DFT results

PET-MAD-S 1.6 (machine-learned potential) predicts that monoclinic ordered Hf0.5Zr0.5SiC2 in Cm has a transverse wave speed cT in a polycrystalline solid of 3.132 km s⁻¹ and a Debye temperature ΘD from the average sound velocity of 449.6 K.

HSE06@PBE gives a nanosheet of orthorhombic ordered W0.5Mo0.5Se2 in Pmma (number of layers: 1) a calculated lowest direct band-gap energy E_dir of 2.019 eV. Measurements on bulk W0.5Mo0.5Se2 (alloy, P63/mmc) find a smallest direct gap of 1.56 eV (optical absorption at room temperature).

PBE+D3(BJ) predicts that a sheet of beta-GaS in P63/mmc (4 layers) has a calculated lowest direct band-gap energy E_dir of 1.849 eV. When bulk GaS (P63/mmc) is measured, the smallest direct gap is 2.92 eV (modulated reflectance at room temperature).

PBEsol predicts that a (11-20) surface slab of ordered In0.5Ga0.5N (around 8 Å in thickness, indices relative to the ordered structure's axes, outermost In exchanged for Sc) has an E_vac − E_VBM of 4.11 eV.

SevenNet-l3i5 (machine-learned potential) gives the (11-20) surface of In2Ga3As5 in R3m (4.2 Å film) a surface formation energy of 0.39 J/m^2.

r²SCAN predicts that orthorhombic NbW2MoSi8 (0 1 0) in Cmmm (4.0-Å-thick slab) has an electronic density of states near the Fermi level (within about 0.2 eV) of 0.977 states/eV per atom.

r²SCAN predicts that monoclinic ordered Hf0.5Ti0.5O2 (0 1 0) in P2_1/c (9.5-Å-thick slab) has an electron affinity (EA) of 4.63 eV.

r²SCAN predicts that monoclinic Hf2Zr4CN5 in C2/m has an average bond length from Hf to its 6 closest atoms of 2.280 angstrom and an average bond length from Zr to its 6 closest atoms of 2.298 angstrom.

MACE-MPA-0 (machine-learned potential) predicts that tetragonal ordered Ga0.2Al0.8P in I-4m2 has a wavenumber of the lowest-lying optical phonon at the Brillouin zone centre (negative if imaginary) of 87.71 cm^-1.

RPBE predicts that a (100) film of VO2 (about 9 Å thick, with S for the outermost O) has an E_vac − EF of 5.82 eV.

MACE-MPA-0 (machine-learned potential) predicts that orthorhombic TiIrO4 in Cmmm has a K0 of 207 GPa.

WC gives trigonal MnNiTe2 (10-10) in P-3m1 (7.0-Å-thick slab) a net magnetic moment μ of 0.87 μB per atom.

r²SCAN predicts that the (11-20) surface of NiAg in P-6m2 (8.1 Å film) (remark: doubtful) has a net magnetic moment μ of 0.27 μB per atom.

PBE predicts that monoclinic In3Ga3AsPSb4 in Cm has an energy of mixing ΔE_mix (reference states: In3Ga3As2Sb4 and In3Ga3P2Sb4, both in space group Cm) of 2.858 meV per atom.

WC predicts that orthorhombic AgAu2 (0 1 0) in Immm (6.1-Å-thick slab) has a calculated bandgap of 0.00 eV.

r2SCAN+D3(BJ)+SOC predicts that a sheet of W2NbS4Se2 in Cm (1 layer) (remark: doubtful: it includes the strain energy of another functional's geometry) has a cleavage energy Ecl of 0.46 J/m^2.

PBEsol predicts that N substituting for S (site 1 of 4) in TaMo3S8 in P-6m2 (3.12% N) has an electronic density of states near the Fermi level (within about 0.4 eV) of 0.175 states/eV per atom.

PBEsol gives a neutral P vacancy (next to 1 Al and 3 Ga) in InGaAlP3 in P3m1 (24-atom cell) a mean radial shift ⟨Δr⟩ of the defect's first neighbours (negative if inward) of -0.120 angstrom and a largest displacement magnitude among host-lattice atoms of 0.361 angstrom.

PBEsol predicts that an As-on-S substitution (As_S) (site 2 of 3) in hexagonal Na2Sr2CS in P-6 (1 in every 6 substituted) has a highest spin magnetic moment among all atomic sites of 0.137 Bohr magnetons.

PBE gives an O-on-C substitution (O_C) in rhombohedral ordered Hf0.5Ti0.5C in R-3m (1 in every 14 substituted) an electronic density of states near the Fermi level (within about 0.4 eV) of 0.172 states/eV per atom.

r²SCAN predicts that tetragonal ordered In0.5Ga0.25Al0.25Sb in I-42m has a unit cell dimension a of 6.346 angstrom, a cell length c of 12.75 angstrom, a theoretical density of 5.260 g/cm3, an average nearest-neighbour interatomic distance of 2.719 angstrom and an average bond length from In to its 4 closest atoms of 2.816 angstrom.

rev-vdW-DF2 predicts that a sheet of Sb6Se2Te7 in C2/m (1 layer) has a heat of formation of -0.08 eV atom⁻¹.

r²SCAN predicts that a neutral vacancy on the Sn sublattice (V_Sn) in orthorhombic SnHfO4 in Cmmm (simulation box of 24 atoms) has a total magnetization of the cell of 4 Bohr magnetons and a highest spin magnetic moment among all atomic sites of 0.690 Bohr magnetons.

PW91 predicts that rhombohedral PtZnGa2Al2 (0 1 0) in R3m (6.3-Å-thick slab) (remark: doubtful: it includes the strain energy of another functional's geometry) has a surface formation energy of 0.91 J/m^2.

PW91 gives monoclinic ordered Hf0.5Ti0.5S2 in Pc (remark: doubtful: it includes the strain energy of another functional's geometry) a heat of formation of -1.30 eV atom⁻¹.

PBEsol gives a Ge-on-Ga substitution (Ge_Ga) (site 1 of 3) in monoclinic ordered Ga0.75Al0.25N in Pm (1 in every 12 substituted) a substitution energy E_sub of 2.32 eV.

HSE06@PBE gives a nanosheet of rhombohedral CaAsTe3 in R-3 (number of layers: 1) a calculated lowest direct band-gap energy E_dir of 1.410 eV.

HSE06@PBE gives rhombohedral ordered InSe0.5S0.5 in R3m a calculated lowest direct band-gap energy E_dir of 1.133 eV.

PBE predicts that a neutral N vacancy in epsilon-Ti2N in P42/mnm (24-atom cell, Ti-rich) has a defect formation enthalpy ΔHf of 0.25 eV.

HSE06@PBE gives a Li-on-Na substitution (Li_Na) (site 2 of 2) in monoclinic ordered NaAl0.5In0.5Si2O6 in C2 (1 in every 4 substituted) a calculated largest spacing between adjacent energy levels near the Fermi level of 6.043 eV and a calculated energy of the lowest unoccupied state relative to the highest occupied state of 6.043 eV.

PBEsol predicts that tetragonal VFeN2 in P-4m2 has a unit cell dimension a of 3.059 angstrom and a cell length c of 4.220 angstrom.

PET-OMAD-S (machine-learned potential) gives wurtzite MgO (11-20) (6.6-Å-thick slab) a surface formation energy of 1.47 J/m^2. Experimentally, MgO (phase not stated) has a surface energy of 1.2 J/m² (single crystal, 77 K, approximate mean effective surface energy to initiate cleavage, pre-cracked and tested at -196 C, double-cantilever beam cleavage).